DFT results

(11-20) rhombohedral PdFeLa2O6 surface [R-3, #148], film thickness 5.6 Å / DFT-r2SCAN (remark: not the ground state) / largest spin moment on one atom 3.041 μB
(0001) ilmenite-type sodium manganese trichloride surface, film thickness 12.3 Å / DFT-r2SCAN (remark: doubtful: the result may have an error that comes from the set-up or the analysis) / largest spin moment on one atom 4.558 μB
Sc2MnS4 [Fd-3m] / r²SCAN+rVV10 (remark: not the ground state) / largest spin moment on one atom 4.345 μB; vs lab value: ordered moment 5.27 μB (cubic spinel, single crystal, for Mn, 1.38 K, single-crystal neutron diffraction refinement)
AgSe2O5 [P-1], Cu substituting for Ag, 1 in 4 / rVV10 (remark: doubtful) / largest spin moment on one atom 0.485 μB
monoclinic CuAsF5 [C2/c, #15] / HSE06+D3 (remark: not the ground state) / largest spin moment on one atom 0.836 μB
ZnBi2F12, O substituting for F (site 2 of 6) in a sheet, 8.33% O / DFT-r2SCAN (remark: doubtful: two programs disagree under PBEsol) / largest spin moment on one atom 0.900 μB
EuF3 [Pnma], (010) surface, 10.5 Å film / DFT-HSE06 / largest spin moment on one atom 5.949 μB
monoclinic Al2VCl8 [C2/c, #15] / rVV10 / largest spin moment on one atom 2.552 μB